Simulation summary

Experiment gives unstrained CaB6 (cubic hexaboride, Pm-3m) a band gap of 1.15 eV (single crystal, ARPES combined with RIXS and x-ray absorption). Calculations on CaB6 [Pm-3m] (on the lattice of LaB6) with PBEsol+SOC yield a computed band gap of 0.0 eV.
Calculations on orthorhombic silicon(IV) sulfide (-2.25% uniaxial deformation along [010], cell otherwise fixed) with HSE06 yield a computed band gap of 3.7 eV.
Calculations on orthorhombic In2GaP2As [Imm2, #44] with PBE yield a bulk modulus of 60 GPa.
With PBEsol, we obtain for tetragonal HfZrCu [I4mm, #107] an energy of formation of -0.2 eV/atom.
With LAK, we obtain for SrZnAl2As [P3m1] a density of states within about 0.2 eV of the Fermi level of 0.243 states/eV per atom.
Calculations on zinc-blende ZnS (-1.6% [110] uniaxial strain) with SevenNet-l3i5 (machine-learned potential) yield an energy relative to the unstrained cell of 1.352 meV/atom and a uniaxial stress, positive in tension of -1.338 GPa.
Calculations on trigonal Ga2CO [P3m1, #156] (-1.5% [11-20] uniaxial strain) with r2SCAN yield a density of states within about 0.2 eV of the Fermi level of 0.097 states/eV per atom.
With r2SCAN, we obtain for triclinic Si2GeN4 [P1, #1] a computed band gap of 4.3 eV.